formula; space group; case; functional; remark; result; experimental value
TiS; R3̄m; -; r2SCAN meta-GGA; -; formation energy -1.5 eV per atom; TiS (NiAs type, P63/mmc): formation enthalpy = -271.96 kJ/mol (298 K)
chalcopyrite InAgS₂; -; -; r2SCAN+rVV10; -; "density 4.91 g/cm³; energy above competing phases -10 meV/atom; cohesive energy 3.55 eV/atom"; density = 5 g/cm³ (chalcopyrite, X-ray)
Ti₂Si; I4/mcm; -; r2SCAN meta-GGA; -; volume 15 Å³ per atom; -
Ni₂LaLi₄N₃; R3̄m; -; r2SCAN meta-GGA; -; calculated least direct gap 0.60 eV; -
Ag₅Mg₄Gd; P4/m; -; r2SCAN meta-GGA; -; "largest atomic moment 7.40 μB; magnetisation 0.47 T; size of the spin polarisation at Fermi level 11 %; lead of parallel spins over the best other order 9 meV per magnetic atom"; -
Al₂Sr₃As₃P; C2; -; HSE06 hybrid DFT; -; calculated least direct gap 1.85 eV; -
rhombohedral FeF₃; R3̄c; transition: Néel; r2SCAN+U fit to orders, Monte Carlo; -; Néel temperature by the fit to orders 377 K; Néel temperature = 363 K (crystalline, canted antiferromagnet)
Ni₃B; Pnma; -; r2SCAN meta-GGA; -; volume 9 Å³ per atom; volume = 9.48 Å³/atom (293 K, diffraction)
ReN2; P21/c; -; r2SCAN meta-GGA; -; "density 13.26 g/cm³; states at Fermi level 0.032 per eV per atom"; -
CuS2; Pnnm; -; DFT (PBE); -; formation energy -0.1 eV per atom; -
Al₅Au₄U; I4̄m2; -; the learned potential PET-OMATPES, at its own relaxed structure and not DFT's; -; "volume in a learned potential, at its own relaxed structure 20.38 Å³ per atom; formation energy in a learned potential, at its own relaxed structures -0.364 eV per atom; energy above rivals in a learned potential, at its own relaxed structures 141 meV per atom"; -
BeYBN; P4/nmm; -; DFT (PBE); -; "shear modulus 130 GPa; Young's modulus 305 GPa"; -
EuB₂O₃F₂; P31m; gap: HSE06, wavelength: 589, thickness: 500; r2SCAN with independent particles and HSE06's gap, where absorption reaches 1 per μm; -; photon energy at which absorption reaches 1 per μm 5.21 eV; -
HfN; Pm3̄m; -; r2SCAN meta-GGA; -; formation energy -0.8 eV per atom; HfN (cubic, Fm-3m): formation enthalpy = -373.6 kJ/mol (298 K)
ScB₂CO₆; P1̄; -; a learned potential, which relaxed it where DFT didn't; -; "volume, as a learned potential alone relaxes it 11.44 Å³ per atom; formation energy, as a learned potential alone relaxes it -2.624 eV per atom; energy above rivals, as a learned potential alone relaxes it 96 meV per atom"; -
Ra2CdWO6; Fm-3m; -; r2SCANh; -; formation energy -2.6 eV per atom; -
CsCl-type InLa; -; -; r2SCAN meta-GGA; -; volume 31 Å³ per atom; -
Co₆Fe₆Y; Immm; -; DFT (PBE); -; volume 13 Å³ per atom; -
NaBiTi2O6; I4mm; -; r2SCAN+rVV10; -; volume 12 Å³ per atom; -
FeBr3; R-3c; -; r2SCAN+U+rVV10; -; volume 25 Å³ per atom; -
CuMg₃Li₃; R3m; -; r2SCAN meta-GGA; -; volume 18 Å³ per atom; -
Hf2FeCo2Si; Cmcm; -; r2SCAN meta-GGA; the magnetic order is undecided; net magnetic moment 0.4 μB per atom; -
AgO; P4/mbm; -; DFT (PBE); -; volume 14 Å³ per atom; AgO (C2/c): volume = 13.31 Å³/atom (diffraction)
Co₂Ni₂ZnO₅; Immm; -; r2SCAN+U; -; formation energy -1.3 eV per atom; -